Simulation summary

| Crystal | Symmetry | Case | experiment | Method | Remark | Result |
|---|---|---|---|---|---|---|
| Cd2HgMgTe4 (11-20) surface | R3m | 11.5 Å slab | - | DFT (PBEsol) | - | E_vac − E_CBM 4.06 eV |
| AlB2-type TaB2 | P6/mmm | Nb substituting for Ta, 1 in 8 | - | r2SCAN meta-GGA | - | lattice parameter a 3.092 Å; lattice parameter c 3.317 Å; average distance from the impurity site to the 12 nearest atoms 2.440 Å; change in cell volume per atom 0.120 % |
| Al2NiTi | P3m1 | Zn replacing Ni, substitution level 1/9 | - | HSE06 hybrid DFT | - | substitution energy E_sub 1.11 eV |
| CN2Ta2W | P1 | neutral Ta-site vacancy (6-fold site), pure-element reservoirs, 36-atom supercell | - | DFT (PBEsol) | - | defect formation enthalpy ΔHf 4.68 eV |
| BiC2ZnZr4 | P-6m2 | - | - | HSEsol | - | average DOS within approximately ±0.4 eV of the Fermi level 0.442 states/eV per atom |
| YSc2Al | P4/mmm | Hf substituting for Y, 1 in 8 | - | DFT (PBEsol) | - | average DOS within approximately ±0.4 eV of the Fermi level 1.170 states/eV per atom |
| Cd4MgSe5 (1 0 0) surface | I-4 | 9.6 Å slab | - | DFT (PBEsol) | - | E_vac − E_CBM 4.71 eV |
| W3MoCu2Al10 | P4/mmm | Pb substituting for Al (next to 6 Al, 2 Cu, 1 Mo and 3 W), 1 in 20 | - | optB88-vdW | doubtful: it includes the strain energy of another functional's geometry | substitution energy E_sub 2.80 eV |
| SnS (tin monosulfide) | P212121 | (0 0 1) surface plane, 13.9 Å slab | bulk SnS (Pnma): smallest direct gap = 1.23 eV (20 K, photoreflectance) | HSE06 hybrid DFT | - | calculated direct gap Eg,dir 1.634 eV |
| Ag2K2Se4Ti | C222 | neutral Se antisite on the Ag site (site 2 of 2), pure-element reservoirs, 36-atom supercell | - | r2SCAN+rVV10 | doubtful: it includes the strain energy of another functional's geometry | defect formation enthalpy ΔHf 1.90 eV |
| N6Nb4VZr | R3 | neutral Nb antisite on the Zr site, pure-element reservoirs, 48-atom supercell | - | DFT (PBEsol) | - | defect formation enthalpy ΔHf 0.97 eV |
| AlIn3Pd4 | P4/mmm | - | - | DFT (PBEsol) | - | mean atomic volume 16.4 Å^3/atom |
| Zr2TiGeO8 | Imm2 | neutral O interstitial, 36-atom cell | - | r2SCAN+rVV10 | - | calculated largest energy gap near the Fermi level 3.116 eV; calculated occupied-unoccupied gap 3.116 eV |
| K2TlAsCl6 | R3 | neutral Tl interstitial, 30-atom cell | - | vdW-DF2 | - | net spin magnetic moment per cell 1 Bohr magnetons; largest atomic spin magnetic moment 0.353 Bohr magnetons |
| Cs2F5OV (1 0 0) surface | I4mm | 12.4 Å slab | - | r2SCAN meta-GGA | - | IP 7.93 eV |
| Mn2Ni7Pt2 | C2/m | - | - | MACE-MPA-0 (machine-learned potential) | - | mean atomic volume 12.2 Å^3/atom |